| Formula | Symmetry | Case | Functional | Remark | Highest-frequency Γ mode without LO–TO splitting [cm-1] | expt. |
|---|---|---|---|---|---|---|
| 3C-aluminum nitride | - | - | PET-OMAD-S (machine-learned potential) | without LO-TO splitting | 646 | AlN (F-43m): highest zone-centre phonon = 646 cm⁻¹ (film, infrared spectroscopic ellipsometry) |
| 2H-cadmium iodide | - | - | rev-vdW-DF2 | without LO-TO splitting | 130 | - |
| SrCdBiF | P4/nmm | +2% uniaxial strain along [110] | DFT (r2SCAN) | without LO-TO splitting | 223 | - |
| cubic In3Zn | Pm-3m, cubic | - | DFT (PBEsol) | without LO-TO splitting | 127 | - |
| trigonal Cd2MgSSe2 | P3m1, trigonal | - | DFT (r2SCAN) | without LO-TO splitting | 280 | - |
| cubic CoCr4MnSe8 | F-43m, cubic | - | MACE-MPA-0 (machine-learned potential) | not the ground state; without LO-TO splitting | 258 | - |
| cubic AuHfIn | F-43m, cubic | - | DFT-LDA | without LO-TO splitting | 179 | - |
| hexagonal MgO (magnesium oxide) | P6_3mc, hexagonal | - | DFT (r2SCAN) | without LO-TO splitting | 707 | MgO (rocksalt, Fm-3m): highest zone-centre phonon = 396 cm⁻¹ (single crystal, 300 K, infrared spectroscopic ellipsometry) |